DFT results

Within DFT-HSE06, MgMn2PbO6 in R3 is found to have a net spin moment of 0.6 μB/atom.

Within GAM, Mn3Co4Al in Cmmm (biaxially strained by +2.25% in the (001) plane) is found to have a net spin moment of 1.8 μB/atom.

KYNiCl6 in P312 was studied in PBEsol+SOC, where its net spin moment equals 0.2 μB/atom.

Mg2FeCu3 in R-3m was studied in DFT-r2SCAN (remark: not the ground state), where its net spin moment equals 0.4 μB/atom.

EuNiGe3 in I4mm (constrained to the EuPtGe3 lattice) was studied in DFT-PBEsol, where its net spin moment equals 1.3 μB/atom. Experiment gives unstrained EuNiGe3 (BaNiSn3-type tetragonal, I4mm) a saturation moment per atom of 1.4 μB (single crystal, in a saturating field, 1.8 K, single-crystal magnetisation).

CoAu3 in Pm-3m was studied in DFT (LDA) (remark: not the ground state; doubtful), where its net spin moment equals 0.4 μB/atom.

Within mBEEF, MoReTe4 in P-6m2 is found to have a net spin moment of 0.1 μB/atom.

Within DFT (LDA), Fe7Ni2 in P-3m1 is found to have a net spin moment of 2.1 μB/atom.

Within rVV10, VMo3SSe7 in P3m1 is found to have a net spin moment of 0.1 μB/atom.

Ti2VTe4 in P-1 was studied in DFT-r2SCAN, where its net spin moment equals 0.3 μB/atom.

Within DFT-HSE06, NpNi2Ge2 in I4/mmm is found to have a net spin moment of 0.0 μB/atom.

CoCu4In in F-43m was studied in DFT-PBEsol, where its net spin moment equals 0.2 μB/atom.

Within HISS, Mn6Te5S in R3 (under uniaxial strain of +1.6% in the [11-20] direction) is found to have a net spin moment of 0.0 μB/atom.

Ni4AgCu in Amm2 was studied in BLYP, where its net spin moment equals 0.3 μB/atom.

MnCr2O8 in P-3 (up-up-down magnetic order) was studied in rev-vdW-DF2, where its net spin moment equals 0.1 μB/atom.

TiHf2VO8 in C222 (-1% biaxial strain in the (100) plane) was studied in DFT-HSE06, where its net spin moment equals 0.1 μB/atom.

Ti2Ag in Cmmm was studied in HISS, where its net spin moment equals 0.8 μB/atom.

TiTaFeCo in F-43m was studied in DFT (LDA), where its net spin moment equals 0.2 μB/atom.

MgMn4Se2Te3 in I-4m2 (ferromagnetic order) was studied in B1WC, where its net spin moment equals 2.0 μB/atom.

Within optPBE-vdW, Gd3O in P6322 is found to have a net spin moment of 5.7 μB/atom.

Re3Se2Te4 in P-6m2 was studied in vdW-DF2, where its net spin moment equals 0.1 μB/atom.

LaMnGe in P4/nmm (-2% uniaxial strain along [001]) was studied in DFT-HSE06, where its net spin moment equals 1.3 μB/atom.

BaMoSe3 in P63/mmc (under 2 GPa pressure) was studied in MS1, where its net spin moment equals 0.3 μB/atom.

Within optB86b-vdW, NpPd5Al2 in I4/mmm (remark: not the ground state) is found to have a net spin moment of 0.5 μB/atom.